Calculated properties

Calculations on RbKBi₂F₈ (C2/m, #12) with GGA-PBEsol (remark: doubtful) yield a harmonic average of the effective mass of holes over crystal directions of 3.282 mₑ. Calculations on RaS₂ (C2/c, #15) (+1.6% biaxial strain in the (001) plane) with r2SCAN meta-GGA yield a calculated min. direct gap of 2.127 eV. As measured, CoAl (ξ) has a formation enthalpy of -110 kJ/mol, or -0.572 eV/atom. Calculations on CoAl (P213) with RPA@r²SCAN yield a formation energy from the elements of -0.34 eV/atom. With PET-OMat-S (machine-learned potential), we obtain for CrFe2ScN (P4/mmm) a volume per atom of 11.7 A^3/atom. With HISS, we obtain for MoCuAl2 (P4/mmm) a softest optical mode frequency at q = 0 (negative if unstable) of 177.1 cm-1. Calculations on ordered AuGa₀.₂₅Al₀.₇₅ (P4/mmm, #123) with SCAN yield a calculated band gap of 0.00 eV. Calculations on SrCa₂As₂ (P3̄m1, #164) (-1.2% biaxial strain in the (0001) plane) with r2SCAN meta-GGA (remark: doubtful: two programs disagree under PBEsol) yield an optical anisotropy Δn (ne − no) of 0.074. Calculations on black orthorhombic CsPbI₃ (-2.4% uniaxial strain along [100], other dimensions held) with r2SCAN meta-GGA yield a softest optical mode frequency at q = 0 (negative if unstable) of 17.59 cm-1. Calculations on ordered AlTe₀.₅Se₀.₅ (P6̄m2, #187) with DD-RSH-CAM yield a calculated band gap of 1.98 eV. Calculations on ZnAsTe (Pmn2₁, #31) with r2SCAN meta-GGA yield a formation energy from the elements of -0.06 eV/atom. With HISS, we obtain for Sr₂Ru₄SiGe₃ (Amm2, #38) a calculated band gap of 0.00 eV. Calculations on Sr₂V₂O₇ (C2/m, #12) with HSE06+BSE yield a binding energy of the lowest zero-momentum exciton of 2.249 eV, an optical gap (lowest bright exciton) of 3.340 eV and a refractive index at λ = 589 nm from the Bethe–Salpeter equation of 1.944. Calculations on L12 NbZn₃ with MACE-MPA-0 (machine-learned potential) (remark: without LO-TO splitting) yield a highest Γ-point phonon frequency of 237 cm-1. With r2SCAN meta-GGA, we obtain for MgCd₂S₂Se (I4̄m2, #119) (+1.6% biaxial strain in the (001) plane) a cell length a of 4.244 Å, a lattice parameter c of 17.11 Å, a volumetric mass density of 4.227 g cm⁻³, a mean NN distance of 2.529 Å, a shortest Mg–neighbor distance in the first coordination shell of 2.468 Å and a longest Mg bond length in the first coordination shell of 2.468 Å. Calculations on Rb₂VI₃F (Immm, #71) (on the lattice of K2VI3F) with PBEsol+DMFT yield a max. long-lived d moment (PM state) of 2.988 μ_B and a largest instantaneous d-shell moment m_inst of 3.044 μ_B. Calculations on Sc₃AlO (Cmmm, #65) with TM yield a formation energy from the elements of -1.46 eV/atom. With MACE-MPA-0 (machine-learned potential), we obtain for InGa₂BAs₄ (Pm, #6) (remark: without LO-TO splitting) a highest Γ-point phonon frequency of 418 cm-1. With HSE06 hybrid DFT, we obtain for Ba₂Te₂SeS (P1, #1) (+2.4% biaxial strain in the (001) plane, other dimensions held) (remark: without LO-TO splitting) a highest Γ-point phonon frequency of 314 cm-1. With GGA-PBEsol, we obtain for Sr₂TeH₂ (I4/mmm, #139) a volume per atom of 21.7 A^3/atom. Calculations on LiAl2S3I (Cm) with HSE06 hybrid DFT yield a calculated min. direct gap of 3.164 eV. Calculations on Ti₂V₂Ru (R3̄m, #166) with MACE-MPA-0 (machine-learned potential) yield a G_VRH of 38.57 GPa, an E_Hill of 106.3 GPa, an elastic stiffness coefficient c11 of 197.4 GPa, an elastic stiffness coefficient c12 of 94.38 GPa, an elastic stiffness coefficient c13 of 128.0 GPa and an elastic stiffness coefficient c33 of 236.5 GPa. With r2SCAN meta-GGA, we obtain for ZrSnO4 (Cmmm) a softest optical mode frequency at q = 0 (negative if unstable) of 124.7 cm-1, a κl,avg (300 K) of 30.48 W m⁻¹ K⁻¹ and an isotopically pure lattice thermal conductivity κ_pure at 300 K, averaged over x, y and z of 31.36 W m⁻¹ K⁻¹. With HISS, we obtain for Ti₃Au (I4/mmm, #139) a density of states within about 0.2 eV of the Fermi energy of 0.903 states/eV per atom. With r²SCAN+rVV10, we obtain for TcNiPdSe₆ (P312, #149) a volume per atom of 20.2 A^3/atom. With GGA-PBEsol, we obtain for Ta3Mo5 (C2) a B0 of 255 GPa. With r²SCANh, we obtain for MgZn₅S₃Se₃ (P3m1, #156) a calculated min. direct gap of 2.688 eV. Calculations on Ag2SnSSe2 (Cmc21) with HSE06 hybrid DFT yield a calculated band gap of 0.84 eV. In experiments on BP (F-43m), the formation enthalpy is -115 kJ/mol (give or take 0.024, from β-rhombohedral boron and white phosphorus, at 298 K, by fluorine combustion calorimetry). With DFT-LDA, we obtain for BP (P63/mmc) a formation energy from the elements of 0.71 eV/atom. With HSE06 hybrid DFT, we obtain for ScTiB₄ (P6/mmm, #191) a calculated band gap of 0.00 eV. In the lab, Ge (Fd-3m) shows a volume of 22.64 Å³/atom (298 K, diffraction). With GGA-PBEsol, we obtain for 4H-Ge (P63/mmc) a volume per atom of 23.0 A^3/atom. Calculations on CsNa2RhCl6 (R-3) with GGA-PBEsol (remark: doubtful) yield a harmonic average of the effective mass of holes over crystal directions of 3.782 mₑ. With GGA-PBEsol, we obtain for TaNbSi3C5 (P3m1) (at 4.5 GPa) a resistivity ρ at 300 K of 144.2 μΩ cm.